Calculated properties

In experiments on CuCl2·2H2O (Pmna), the volume is 12.30 Å³/atom (100 K, diffraction). At the r2SCAN+U+rVV10 level, eriochalcite (CuCl2·2H2O) shows a cell volume per atom of 12 A^3/atom.